DFT results

GaAlSb2 (R3m), under biaxial strain of +1% in the (0001) plane
functional: PET-MAD-S 1.6 (machine-learned potential)
lowest ω_opt(Γ) (< 0 if imaginary): 45.67 cm⁻¹

GaAlN2 (C2/m)
functional: r²SCAN
lowest ω_opt(Γ) (< 0 if imaginary): 160.6 cm⁻¹
mean electronic dielectric constant ε∞: 5.868
polarization-averaged long-wavelength refractive index: 2.422
expt.: Al0.5Ga0.5N (alloy, P63mc): electronic permittivity = 4.4 (film, in the basal plane, infrared ellipsometry)

Ga4Al2P5Sb (Pm)
functional: PET-MAD-S 1.6 (machine-learned potential)
lowest ω_opt(Γ) (< 0 if imaginary): 57.32 cm⁻¹

CuAu-I ordered InGaAs2, uniaxial strain ε = +3% along [110]
functional: r²SCAN
lowest ω_opt(Γ) (< 0 if imaginary): 64.61 cm⁻¹

Cd4ZnTe5 (Cm)
functional: MACE-MPA-0 (machine-learned potential)
lowest ω_opt(Γ) (< 0 if imaginary): 31.28 cm⁻¹

Mg2SiGeO6 (R3)
functional: DFT-LDA
lowest ω_opt(Γ) (< 0 if imaginary): 251.8 cm⁻¹
mean electronic dielectric constant ε∞: 3.353
polarization-averaged long-wavelength refractive index: 1.831
linear birefringence (e-ray index minus o-ray index): -0.075

Ge6SiO8 (P63mc)
functional: SevenNet-l3i5 (machine-learned potential)
lowest ω_opt(Γ) (< 0 if imaginary): -148.3 cm⁻¹

α-Sc, pressure: 4.5 GPa
functional: PET-OMat-S (machine-learned potential)
lowest ω_opt(Γ) (< 0 if imaginary): 130.9 cm⁻¹

NdYLu2O6 (R32)
functional: SevenNet-l3i5+D3(BJ) (machine-learned potential)
lowest ω_opt(Γ) (< 0 if imaginary): -166.6 cm⁻¹

rutile GeO2 (P42/mnm)
functional: PW91
lowest ω_opt(Γ) (< 0 if imaginary): 91.64 cm⁻¹

2H-GaAs
functional: revPBE
lowest ω_opt(Γ) (< 0 if imaginary): 61.18 cm⁻¹

2H-WSe2, under biaxial strain of -2.4% in the (0001) plane
functional: GFN1-xTB (tight binding)
lowest ω_opt(Γ) (< 0 if imaginary): 25.61 cm⁻¹